Simulation summary

Compound  Symmetry  System  Functional  Result  experiment
monoclinic Mg2BN2Br  C2/c, no. 15  at 2 GPa  DFT (PBEsol)  lowest zone-center optical phonon frequency (negative if imaginary) 59.70 cm⁻¹; mean electronic dielectric constant ε∞ 3.860; long-wavelength index of refraction (isotropic average) 1.965  -
trigonal InAl3N4  P3m1, no. 156  +1% axial strain in the [0001] direction  DFT (r2SCAN)  lowest zone-center optical phonon frequency (negative if imaginary) 98.62 cm⁻¹; average lattice thermal conductivity at 300 K 97.03 W/m·K; in-plane (⊥ c) lattice thermal conductivity at 300 K 122.9 W/m·K; lattice thermal conductivity parallel to c (300 K) 45.25 W/m·K; isotopically pure lattice thermal conductivity κ_pure at 300 K, averaged over x, y and z 97.60 W/m·K  -
Ni3CuN  Pm-3m  -  PET-OMat-S (machine-learned potential)  lowest zone-center optical phonon frequency (negative if imaginary) 148.6 cm⁻¹  -
tetragonal Ga4PAs2Sb  I-4, no. 82  under uniaxial strain of -3% in the [110] direction, other dimensions fixed  DFT (r2SCAN)  lowest zone-center optical phonon frequency (negative if imaginary) 76.33 cm⁻¹  -
tetragonal Hg3Zn2Te5  I-4m2, no. 119  -1.2% axial strain in the [001] direction  DFT (r2SCAN)  lowest zone-center optical phonon frequency (negative if imaginary) 16.72 cm⁻¹  -
KInS  P21/m  -  DFT (r2SCAN)  lowest zone-center optical phonon frequency (negative if imaginary) 51.88 cm⁻¹  -
trigonal Ba3OS2  P-3m1, no. 164  -  MACE-MPA-0 (machine-learned potential)  lowest zone-center optical phonon frequency (negative if imaginary) 45.41 cm⁻¹  -
orthorhombic ScTi2N  Cmmm, no. 65  -  PET-MAD-S 1.6 (machine-learned potential)  lowest zone-center optical phonon frequency (negative if imaginary) 207.6 cm⁻¹  -
orthorhombic MgZrNi2  Amm2, no. 38  -  SevenNet-l3i5 (machine-learned potential)  lowest zone-center optical phonon frequency (negative if imaginary) 124.6 cm⁻¹  -
Hf2MoIn  P4/mmm  -  DFT (PBEsol)  lowest zone-center optical phonon frequency (negative if imaginary) 92.25 cm⁻¹  -
L21 HfAu2In  -  -  hybrid DFT (HSE06)  lowest zone-center optical phonon frequency (negative if imaginary) 84.55 cm⁻¹  -
orthorhombic Ca2MoCuN2  Pmmm, no. 47  -  PET-OMat-S (machine-learned potential)  lowest zone-center optical phonon frequency (negative if imaginary) -68.36 cm⁻¹  -
Pd2PtIn3  P-3m1  -  SevenNet-0 (machine-learned potential)  lowest zone-center optical phonon frequency (negative if imaginary) 38.99 cm⁻¹  -
LuTaO4  I41/a  on the lattice of LuVO4  DFT (PBEsol)  lowest zone-center optical phonon frequency (negative if imaginary) 56.80 cm⁻¹; mean electronic dielectric constant ε∞ 4.878; long-wavelength index of refraction (isotropic average) 2.209; birefringence Δn (ne − no) -0.016  unstrained LuTaO4 (M'-type fergusonite, P2/a, P2/c): electronic permittivity = 4.18 (ceramic, 300 K, infrared reflectivity fit)
CdI2-type SiS2  P-3m1  +3% biaxial strain in the (0001) plane  r²SCAN+D3(BJ)  lowest zone-center optical phonon frequency (negative if imaginary) 237.8 cm⁻¹  -
cubic Cu3PSe4  P-43m, no. 215  +1% biaxial (001) strain at constant perpendicular cell length  DFT (PBEsol)  lowest zone-center optical phonon frequency (negative if imaginary) 60.32 cm⁻¹  -